First-principles data

A neutral Pt vacancy (site 2 of 5) in Pt7Ag5 (Pmm2) (36-atom cell, Pt-rich) was studied in HSE (remark: doubtful: it includes the strain energy of another functional's geometry), where its defect formation enthalpy ΔH$_f$ equals 1.0 eV.

Within GGA-PBEsol, neutral antisite Ga on the Zn sublattice in Ga$_2$ZnRhSc$_4$ (#166) (32-atom simulation cell) is found to have an average DOS within approximately ±0.4 eV of the Fermi level of 0.555 states/eV per atom.

Within SCAN+rVV10, a (1 0 0)-oriented surface of Pd$_8$As$_2$P (#12) (thickness t = 20.2 Å) is found to have an average DOS within approximately ±0.2 eV of the Fermi level of 0.383 states/eV per atom.

Within PET-MAD-S 1.6 (machine-learned potential), neutral antisite Cu on the Mg sublattice (site 1 of 3) in GaCuMg$_6$O$_8$ (#123) (supercell size: 32 atoms, reference: pure elements) is found to have a defect formation enthalpy ΔH$_f$ of 4.4 eV.

BaNaBO$_3$ (#12) was studied in SevenNet-l3i5 (machine-learned potential), where its average volume per atom equals 14 Å^3/atom. Experiment gives it a volume of 13.52 Å³/atom (296 K, diffraction).

IrCo$_5$Ti$_6$ (#71) was studied in r²SCAN, where its magnetization M equals 0.4 μB per atom.

Within optB88-vdW, Li at the vanadium position in tetragonal zircon bismuth orthovanadate (substituted fraction x = 1/6) (remark: doubtful) is found to have a computed largest eigenvalue gap in the neighborhood of the Fermi level of 1.140 eV.

Within HSE, Ga$_8$RuZr$_2$ (#123) is found to have an average DOS within approximately ±0.4 eV of the Fermi level of 0.323 states/eV per atom.

A (100) film of Ag4Al3 (about 11 Å thick ({211} on the underlying cubic axes), with Hg for the outermost Ag) was studied in GGA-PBEsol, where its mean nearest-neighbour distance equals 2.735 Å, its thickness t measured between outermost atomic centres equals 10.39 Å and its shortest interatomic distance between a substituted site and the remainder of the film equals 2.902 Å.

Ti2FePdSb2 (I-42d) was studied in HSE, where its average volume per atom equals 18 Å^3/atom.

Within HSE, neutral antisite Li on the Zr sublattice in ZrLi$_2$Rb$_2$Te$_4$ (#5) (supercell size: 36 atoms, reference: pure elements) (remark: doubtful: it includes the strain energy of another functional's geometry) is found to have a defect formation enthalpy ΔH$_f$ of 3.0 eV.

Neutral antisite U on the W sublattice in WU$_2$ (#139) (27-atom simulation cell) was studied in HSE, where its average DOS within approximately ±0.4 eV of the Fermi level equals 1.343 states/eV per atom.

Ag at the Au position in Sn$_4$AuPd$_6$Cu (#164) (substituted fraction x = 1/4) was studied in r²SCAN, where its substitution energy E$_{sub}$ equals -0.1 eV.

A neutral vacancy on the Pd sublattice in La$_2$Pd$_6$BSn (#12) (30-atom simulation cell) was studied in r²SCAN, where its average DOS within approximately ±0.4 eV of the Fermi level equals 0.474 states/eV per atom.

Bi$_3$Hg$_4$K (#123) was studied in MGGAC, where its average DOS within approximately ±0.4 eV of the Fermi level equals 0.337 states/eV per atom.

A neutral vacancy on the Zn sublattice (site 8 of 8) in ordered ZnS$_{0.125}$Se$_{0.875}$ (#156) (48-atom simulation cell) was studied in r²SCAN, where its average outward displacement of the defect's nearest neighbors equals 0.041 Å and its maximum atomic displacement in the host lattice equals 0.143 Å.